With hybrid DFT (HSE06), we obtain for Cu₂Al in I4/mmm a V/N of 13 Å³ per atom.
With PET-OMat-S (machine-learned potential), we obtain for TaV2C2 in P63/mmc a single-crystal elastic constant C11 of 378.9 GPa, a single-crystal elastic constant C12 of 110.0 GPa, a single-crystal elastic constant C13 of 145.8 GPa, a single-crystal elastic constant C33 of 389.9 GPa and a single-crystal elastic constant C44 of -272.7 GPa.
When SiO2 (amorphous) is measured, the electron mass is 0.5 m_e (film, tunnelling effective mass, thermally grown thin oxide, Fowler-Nordheim tunnelling). Calculations on SiO2 in P21 (+3% shear strain between [100] and [010]) with hybrid DFT (HSE06) yield an electron effective mass of 0.56 m_0.
Calculations on IrCuN₄ in Cmmm with vdW-DF yield a DOS within ~0.2 eV of E_F of 0.715 states/eV per atom.
Measurements on ZrSe2O6 (phase not stated) find a formation enthalpy of -1609.5 kJ/mol (298.15 K, HF solution calorimetry). With DFT (LDA), we obtain for ZrSe₂O₆ in P-3m1 (remark: doubtful: it includes the strain energy of another functional's geometry) a ΔH_f of -1.9 eV/atom.
Calculations on BaSrB2F10 in Imm2 with DFT-PBEsol yield a V/N of 13 Å³ per atom.
Calculations on Sc₄GaC₂Pb in P-6m2 with PET-OMat-S (machine-learned potential) yield a V/N of 18 Å³ per atom.
Experimentally, unstrained Bi2Se3 (R-3m) has a volume of 28.38 Å³/atom (diffraction). Calculations on alpha-Bi₂Se₃ (-0.5% uniaxial strain along [11-20]) with rev-vdW-DF2 yield a V/N of 29 Å³ per atom.
Calculations on NbCo6Ti5 in Cmmm (at 2 GPa) with DFT (r2SCAN) yield a unit-cell edge length a of 4.224 Å, a lattice parameter b of 12.68 Å, a c-axis length of 5.997 Å, a density of 7.089 g/cm3, an average nearest-neighbor distance of 2.568 Å and a distance from cobalt to the closest atom in its first coordination shell of 2.557 Å.
Calculations on Ag₂Li₂TiS₄ in I-42m (+2% uniaxial strain along [001]) with PET-OMat-S (machine-learned potential) yield a V/N of 22 Å³ per atom.
Calculations on MnCuZn6 in P4/mmm (+2% biaxial strain in the (001) plane) with DFT-PBEsol yield a V/N of 13 Å³ per atom.
With MS-B86bl, we obtain for Au4B in R-3m a DOS within ~0.2 eV of E_F of 0.332 states/eV per atom.